| formula | space group | case | theory | remark | result | experimental value |
|---|---|---|---|---|---|---|
| CeNiAs | P63/mmc, #194 | - | PBEsol | - | cell parameter a 4.042 angstrom; unit-cell edge length c 7.857 angstrom | - |
| NbWS2Se2 | P-6m2, #187 | substitutional Sb impurity at the Nb site, 1/4 substitution | PBE+D3(BJ) | - | cell parameter a 3.238 angstrom; unit-cell edge length c 12.99 angstrom; mean dopant-site bond length (CN = 6) 2.824 angstrom; change in cell volume per atom 2.960 % | - |
| TiTaSi4 | Amm2 | - | PBEsol | - | cell parameter a 3.574 angstrom; b lattice parameter 3.528 angstrom; unit-cell edge length c 13.55 angstrom; theoretical density 6.630 g/cm3; mean distance to the closest neighbouring atom 2.503 angstrom; minimum interatomic distance 2.410 angstrom | - |
| B20 AuBe | - | - | PBEsol | - | cell parameter a 4.658 angstrom; theoretical density 13.54 g/cm3; mean distance to the closest neighbouring atom 2.479 angstrom; minimum interatomic distance 2.479 angstrom | a = 4.669 Å (300 K, synchrotron powder XRD) |
| Cs2SiSe4 | P-1, #2 | substitutional Al impurity at the Si site, 1/4 substitution | PBEsol | - | cell parameter a 7.348 angstrom; b lattice parameter 8.470 angstrom; unit-cell edge length c 9.646 angstrom; mean dopant-site bond length (CN = 4) 2.392 angstrom; change in cell volume per atom -0.901 % | - |
| Mg3CTe | Pm-3m, #221 | - | PBEsol | - | cell parameter a 4.458 angstrom | - |
| Fe5Pt3Ni4 | Pm | - | PBEsol | - | cell parameter a 5.148 angstrom; b lattice parameter 3.630 angstrom; unit-cell edge length c 8.144 angstrom; theoretical density 12.59 g/cm3; mean distance to the closest neighbouring atom 2.534 angstrom; interaxial angle β in the conventional cell 107.7 ° | - |
| InGa2Al2As5 | Imm2, #44 | substitutional Sn impurity at the Ga site (site 2 of 2), 1/6 substitution | PBE | - | cell parameter a 4.170 angstrom; b lattice parameter 4.142 angstrom; unit-cell edge length c 29.40 angstrom; mean dopant-site bond length (CN = 4) 2.695 angstrom; change in cell volume per atom 2.589 % | - |
| SiO2 | Pna21 | - | PBEsol | - | cell parameter a 5.104 angstrom; b lattice parameter 7.069 angstrom; unit-cell edge length c 5.059 angstrom; theoretical density 2.186 g/cm3; mean distance to the closest neighbouring atom 1.620 angstrom; minimum interatomic distance 1.619 angstrom | SiO2 (phase not stated): density 2.65 g/cm³ (crystalline) |
| cubic Laves phase CaAl2 | - | substitutional Sn impurity at the Al site, 1/16 substitution | r2SCAN | - | cell parameter a 8.025 angstrom; mean dopant-site bond length (CN = 6) 2.931 angstrom; change in cell volume per atom 1.458 % | - |
| Ga8Se7S | Cm | - | PBE+D3(BJ) | - | cell parameter a 13.02 angstrom; b lattice parameter 7.517 angstrom; unit-cell edge length c 8.203 angstrom; theoretical density 4.901 g/cm3; mean distance to the closest neighbouring atom 2.444 angstrom; interaxial angle β in the conventional cell 105.3 ° | - |
| TiO2 | I4/mmm, #139 | - | LDA | - | cell parameter a 8.579 angstrom; unit-cell edge length c 3.743 angstrom | - |
| Ga2AsSb | Pmm2 | Sn substituting for As (site 1 of 2), 1 in 6 | PBE | - | cell parameter a 4.256 angstrom; b lattice parameter 12.88 angstrom; unit-cell edge length c 6.001 angstrom; mean dopant-site bond length (CN = 4) 2.639 angstrom; change in cell volume per atom 1.919 % | - |
| CdZn2O3 | R3, #146 | - | r2SCAN | - | cell parameter a 5.817 angstrom; unit-cell edge length c 16.29 angstrom; theoretical density 6.076 g/cm3; mean distance to the closest neighbouring atom 2.005 angstrom; average distance d_avg from Zn to the 4 nearest atoms 1.997 angstrom | - |
| GaAl2P3 | P3m1, #156 | - | PBEsol | - | cell parameter a 3.861 angstrom; unit-cell edge length c 9.456 angstrom; theoretical density 2.946 g/cm3; mean distance to the closest neighbouring atom 2.363 angstrom; minimum interatomic distance 2.359 angstrom | - |
| W3MoS8 | Pmm2, #25 | - | r2SCAN+rVV10 | - | cell parameter a 3.174 angstrom; b lattice parameter 12.46 angstrom; unit-cell edge length c 5.498 angstrom | - |
| Pd3Pt2NiGe3 | Pm, #6 | - | r2SCAN | - | cell parameter a 6.482 angstrom; b lattice parameter 3.583 angstrom; unit-cell edge length c 6.549 angstrom; theoretical density 12.38 g/cm3; mean distance to the closest neighbouring atom 2.453 angstrom; interaxial angle β in the conventional cell 119.6 ° | - |
| ZnSiO3 | C2/m | - | PBE | - | cell parameter a 11.04 angstrom; b lattice parameter 2.805 angstrom; unit-cell edge length c 7.630 angstrom | - |
| Hf3W3Al2C4 | P3m1, #156 | substitutional Y impurity at the Hf site (site 2 of 3), 1/12 substitution | PBEsol | doubtful: the cells may differ in a second way, such as a distortion that only some of them made, so their differences needn't come from the stated change | cell parameter a 3.139 angstrom; unit-cell edge length c 19.09 angstrom; mean dopant-site bond length (CN = 3) 2.376 angstrom; change in cell volume per atom 1.103 % | - |
| PtAgCu2 | Pmm2, #25 | - | r2SCAN | - | cell parameter a 2.766 angstrom; b lattice parameter 3.719 angstrom; unit-cell edge length c 5.449 angstrom; theoretical density 12.74 g/cm3; mean distance to the closest neighbouring atom 2.587 angstrom; minimum interatomic distance 2.546 angstrom | - |
| SrCaMg4 | P63mc, #186 | substitutional Cd impurity at the Mg site (site 2 of 2), doped with 4.17% cadmium | PBEsol | - | cell parameter a 6.303 angstrom; unit-cell edge length c 10.03 angstrom; mean dopant-site bond length (CN = 6) 3.061 angstrom; change in cell volume per atom -0.874 % | - |
| KMo2AgC2 | P-6m2, #187 | - | PBE | - | cell parameter a 3.157 angstrom; unit-cell edge length c 10.98 angstrom | - |
| CsInMoWO8 | P3m1, #156 | - | PBE | - | cell parameter a 5.945 angstrom; unit-cell edge length c 8.456 angstrom | - |
| TaW | - | (100) film, about 8 Å thick | PBE | - | cell parameter a 4.549 angstrom; b lattice parameter 4.622 angstrom; mean distance to the closest neighbouring atom 2.692 angstrom; thickness t measured between outermost atomic centres 6.310 angstrom | - |